marcasite-type RuP$_2$
functional: LAK
calculated largest gap near E$_F$: 0.781 eV
calculated energy gap between occupied and unoccupied states: 0.781 eV
observed: optical gap 1.0 eV (298 K, approximate, sintered sample, diffuse reflectance)

LiZn(001) surface (No. 227), thickness t = 8.9 Å
functional: rSCAN
work function φ: 3.38 eV

ordered W$_{0.5}$Mo$_{0.5}$N (No. 58)
functional: PET-MAD-S 1.6 (machine-learned potential)
Voigt–Reuss–Hill shear modulus: 178.2 GPa
Young's modulus (Voigt–Reuss–Hill average): 452.4 GPa

ZnAs (Pbca), (001) surface, 11.5 Å film
functional: HSE06@PBE
calculated E$_g$: 1.19 eV
observed: bulk ZnAs (Pbca): band gap 0.9 eV (diffuse reflectance)

InAlPAs (P3m1)
functional: r2SCAN
c$_{44}$: 30.78 GPa
Poisson's ratio (Voigt–Reuss–Hill average): 0.276
polycrystalline longitudinal sound velocity: 5.343 km/s
transverse sound velocity v$_t$ of the polycrystalline aggregate: 2.972 km/s
Debye temperature (elastic): 340.5 K

TaMoSe$_4$ (No. 187), Nb substitutional on Ta, on 1 of 4 sublattice sites
functional: optB88-vdW
mean density of states in a window of roughly ±0.4 eV centred on E$_F$: 0.376 states/eV per atom

ordered GaP$_{0.5}$As$_{0.5}$(11$\bar{2}$0) surface (No. 156), thickness t = 5.9 Å
functional: LDA
calculated direct band gap: 1.304 eV
observed: GaP0.5As0.5 (alloy, F-43m): smallest direct gap 2.04 eV (polycrystal, 1e+17 carriers per cm³, 300 K, electroreflectance)

BaGa$_5$ (No. 191)
functional: r2SCAN
formation energy per atom: -0.29 eV/atom

FeCoPd(100) surface (No. 107), thickness t = 5.6 Å
functional: PBE
magnetic moment: 1.73 μB per atom

BN (F-43m), (110) surface, 12.8 Å film
functional: r2SCAN
conduction band minimum below the vacuum level: 3.83 eV
observed: BN (cubic, F-43m): electron affinity -0.3 eV

monoclinic MoTe$_2$, two-dimensional crystal, 2-layer stack
functional: PBE+D2
work function φ: 4.42 eV
observed: MoTe2 (1T' (monoclinic), P21/m): work function 4.5 eV (film, UPS)

SbVO$_4$ (No. 119)
functional: LDA
mean density of states in a window of roughly ±0.4 eV centred on E$_F$: 0.414 states/eV per atom
largest on-site spin moment: 1.644 Bohr magnetons

Mg$_3$Sc(111) surface (No. 221), thickness t = 5.2 Å
functional: revPBE
remark: doubtful: it includes the strain energy of another functional's geometry
surface formation energy: 0.78 J/m²

La$_4$Sc$_3$InO$_{12}$ (No. 2)
functional: HSE06
calculated E$_g$: 6.02 eV

PbGe$_2$Si$_9$C$_{12}$ (No. 156)
functional: PW91
remark: doubtful: it includes the strain energy of another functional's geometry
ΔH$_{mix}$ relative to PbSi$_3$C$_4$ (P$\bar{4}$3m) and GeSi$_3$C$_4$ (P$\bar{4}$3m): 6.982 meV/atom

rhombohedral MoS$_2$, two-dimensional crystal, 2-layer stack
functional: rev-vdW-DF2
remark: doubtful
conduction-band effective mass: 0.48 m_e

Cu$_2$Al$_3$(10$\bar{1}$1) surface (No. 164), thickness t = 8.8 Å
functional: r2SCAN
remark: doubtful: it includes the strain energy of another functional's geometry
surface formation energy: 1.16 J/m²

α-Li$_2$O(110) surface, thickness t = 4.9 Å
functional: PW91
calculated direct band gap: 3.156 eV

KCrP$_2$S$_7$ (No. 5), neutral vacant S site (site 4 of 4), 33-atom cell, chemical potentials of the pure elements
functional: SevenNet-l3i5 (machine-learned potential)
formation energy: 0.91 eV

PaSO(110) surface (No. 216), thickness t = 8.4 Å
functional: MACE-MPA-0 (machine-learned potential)
surface formation energy: -1.04 J/m²

Al$_2$CO(11$\bar{2}$0) surface (No. 187), thickness t = 8.7 Å
functional: PBEsol
remark: doubtful: it includes the strain energy of another functional's geometry
surface formation energy: 1.37 J/m²

GaAl$_5$N$_6$(10$\bar{1}$0) surface (No. 157), thickness t = 4.7 Å
functional: HSE06@PBE
ionisation energy: 6.27 eV

GeSSe, neutral vacant S site in a sheet, 36-atom supercell
functional: PBE
remark: doubtful
work function φ: 4.94 eV

CoAsP (P21), (100) surface, 10.4 Å film
functional: PBE
work function φ: 4.94 eV

ordered Sn$_{0.5}$GeSi$_{1.5}$N$_4$ (No. 6), neutral vacant N site (site 8 of 8), 28-atom supercell
functional: PBE
calculated largest gap near E$_F$: 1.616 eV
calculated energy gap between occupied and unoccupied states: 0.000 eV

PtPdSi$_2$(010) surface (No. 26), thickness t = 12.0 Å
functional: PET-OMAD-S (machine-learned potential)
surface formation energy: 2.12 J/m²

TeSe11 (C2)
functional: PBE+D3(BJ)
incompressibility: 29 GPa

HfSSe, two-dimensional crystal
functional: PBE
conduction band minimum below the vacuum level: 5.13 eV

GaS, Fe substitutional on Ga in a sheet, on 1 of 18 sublattice sites
functional: PBE
remark: doubtful
ionisation energy: 5.62 eV

Zr$_3$CN (No. 161), neutral vacant N site, 30-atom cell, chemical potentials of the pure elements
functional: PET-OMAD-S (machine-learned potential)
formation energy: 4.15 eV

cadmium thiogallate (CdGa$_2$S$_4$), neutral vacant Ga site (site 2 of 2), 35-atom cell, chemical potentials of the pure elements
functional: PBE
formation energy: 5.49 eV

Ag$_2$HgSiTe$_4$(100) surface (No. 121), thickness t = 15.7 Å
functional: PBEsol
surface formation energy: 0.39 J/m²